First-principles data

We ran PBEsol on the neutral V_{Sc} defect in Sc₂ZrGaN in No. 123 (30-atom supercell) and found that its density of states N(E) averaged over approximately EF ± 0.4 eV is 0.482 states/eV per atom.
We ran HSE06 on the neutral Ni_{Au} defect (14-fold site) in BaNi₄Au₈ in No. 139 (26-atom supercell) and found that its density of states N(E) averaged over approximately EF ± 0.4 eV is 0.456 states/eV per atom.
We ran PBEsol on Zr₂S in No. 63 (remark: doubtful: the average over energy may be far from the value at the Fermi level itself, and can even change the other way) and found that its density of states N(E) averaged over approximately EF ± 0.4 eV is 0.599 states/eV per atom.
When Pd₂CuSn₄ in No. 12 is calculated with HSE06, the density of states N(E) averaged over approximately EF ± 0.4 eV is 0.316 states/eV per atom.
We ran r2SCAN on O substituting for N (site 1 of 2) in In4N2PAs in P1 (1 in 8) and found that its density of states N(E) averaged over approximately EF ± 0.4 eV is 0.094 states/eV per atom.
When TaNb₂Si₆ in No. 21 is calculated with r2SCAN, the density of states N(E) averaged over approximately EF ± 0.4 eV is 0.294 states/eV per atom.
We ran HSE12 on Ca₈Mg₄Pd₁₁AuAs₁₆ in No. 119 and found that its density of states N(E) averaged over approximately EF ± 0.4 eV is 0.288 states/eV per atom.
When the B_{C} defect (site 4 of 4) in Hf₂Ta₅C₇ in No. 166 (14.3% B substitution) is calculated with r²SCAN-L, the density of states N(E) averaged over approximately EF ± 0.4 eV is 0.277 states/eV per atom.
When the neutral In_{Co} defect (9-fold site) in La₃Co₂In₄ in No. 143 (27-atom supercell) is calculated with PBEsol, the density of states N(E) averaged over approximately EF ± 0.4 eV is 0.802 states/eV per atom.
When ZrNbRuC in P-6m2 is calculated with optB88-vdW, the density of states N(E) averaged over approximately EF ± 0.4 eV is 0.635 states/eV per atom.
We ran PBEsol on the neutral V_{Ti} defect (site 2 of 2) in Ti₄AgAl₅ in No. 123 (40-atom supercell) and found that its density of states N(E) averaged over approximately EF ± 0.4 eV is 0.703 states/eV per atom.
When CeIrGe₃ in No. 107 is calculated with r2SCAN, the density of states N(E) averaged over approximately EF ± 0.4 eV is 0.497 states/eV per atom, the spin polarization P close to the Fermi level is 40.10 % and the largest local spin magnetic moment μ_spin is 0.964 μ_B. In experiments on it, the ordered moment is 0.62 μB (for Ce, 1.5 K, powder neutron diffraction).